DFT results

When a (1 1 0)-oriented surface of CsCl-type RuSi (12.3 Å film) is calculated with r2SCAN meta-GGA, the work function is 4.98 eV.
We ran WC on a (0001)-oriented surface of In3Ni2 (space group P-3m1, No. 164) (21.1 Å film) and found that its computed band gap is 0.00 eV.
We ran HSEsol on a (11-20)-oriented surface of Al2InP2As (space group P3m1, No. 156) (4.0 Å film) and found that its computed smallest direct gap is 2.831 eV.
We ran DFT (PBEsol) on Al2GaP2As (space group Cm, No. 8) and found that its computed band gap is 1.33 eV.
We ran DFT (PBE) on the (0001) surface of SnO2 (space group P3221) (10.4 Å film) and found that its ionization energy is 7.30 eV. In experiments on SnO2 (rutile, P42/mnm), the ionisation energy is 8.5 eV.
We ran DFT (PBE) on rocksalt AlP (space group Fm-3m, No. 225) and found that its density of states within about 0.4 eV of the Fermi level is 0.322 states/eV per atom.
We ran r2SCAN meta-GGA on a neutral Al vacancy (site 2 of 3) in In3Al3As2Sb4 (space group P3m1) (48-atom cell) and found that its mean outward shift of the defect site's first shell of neighbours is -0.130 Å and its largest shift of a host atom is 0.432 Å.
When SiGe (space group P3m1) is calculated with r2SCAN meta-GGA, the computed widest gap near the Fermi level is 0.652 eV and the computed gap between filled and empty levels is 0.652 eV. When Si0.5Ge0.5 (alloy, amorphous) is measured, the optical gap is 1.45 eV (film, hydrogenated a-Si,Ge:H, about 50 at.% Ge, glow discharge, Tauc plot).
When stishovite (SiO2) (space group P42/mnm) is calculated with DFT (PBEsol) (remark: doubtful: it includes the strain energy of another functional's geometry), the formation energy is -2.80 eV/atom. In experiments on it, the formation enthalpy is -874.4 kJ/mol, or -3.0207 eV/atom (stishovite, 298 K).
We ran rev-vdW-DF2 on neutral Ge_i in GeBiSbTe4 (space group R3m, No. 160) (28-atom cell, from the pure elements) and found that its formation energy is 1.73 eV.
When a (11-20)-oriented surface of HgCdSe2 (space group P3m1, No. 156) (4.4 Å film) is calculated with PBE+D3(BJ) (remark: doubtful: it includes the strain energy of another functional's geometry), the surface energy is 0.30 J/m2.
We ran HSE06@PBE on the (010) surface of monoclinic Ga2S3 (space group Cc) (9.8 Å film) and found that its computed smallest direct gap is 2.831 eV. In the lab, bulk Ga2S3 (α, monoclinic, Cc) shows an optical gap of 3.44 eV.
We ran PBE+D3(BJ) on InGaS2 (space group R3m) and found that its lattice constant a is 3.724 Å and its lattice constant c is 23.70 Å.
When Li2TaNbO6 (space group R-3) is calculated with DFT (PBE), the volume is 10.8 Å³/atom.
We ran PBE+D3 on a sheet of CuAuO4F2 (space group C2, No. 5) (2 layers) and found that its ionization energy is 6.99 eV.
We ran DFT (PBEsol) on neutral Va_Cr in cochromite (Cr2CoO4) (28-atom cell) and found that its net spin moment of the cell is 6 μB and its largest spin moment on one atom is 2.313 μB.
When AlGaIn2O6 (space group P-6m2, No. 187) is calculated with DFT (PBE), the computed widest gap near the Fermi level is 1.880 eV and the computed gap between filled and empty levels is 1.880 eV.
We ran DFT (PBEsol) on neutral Va_S (next to 4 Cd) in Zn2Cd2S3Se (space group P3m1, No. 156) (32-atom cell, from the pure elements) and found that its formation energy is 2.66 eV.
When a (1 1 0)-oriented surface of MoWSi4 (space group P4/mmm, No. 123) (4.6 Å film) is calculated with DFT (PBE), the surface energy is 2.15 J/m2.
We ran PET-OMAD-S (machine-learned potential) on AlGa3As3Sb (space group P3m1, No. 156) and found that its lowest optical phonon at the zone centre (negative if imaginary) is 40.54 cm⁻¹.
When a (1 0 0)-oriented surface of GeSi2C2Sn (space group Imm2, No. 44) (7.8 Å film) is calculated with r2SCAN meta-GGA, the surface energy is 1.68 J/m2.
When a neutral O vacancy (site 7 of 10) in Mg2AlInP2O10 (space group P21) (32-atom cell) is calculated with DFT (PBEsol), the largest shift of a host atom is 0.650 Å.
When a sheet of GeSe (under +0.75% of biaxial strain in its plane) is calculated with DFT (PBE), the electron affinity is 4.48 eV.
We ran DFT (PBEsol) on a (11-20)-oriented surface of MoTiC (space group P3m1, No. 156) (6.0 Å film) and found that its density of states within about 0.2 eV of the Fermi level is 0.870 states/eV per atom.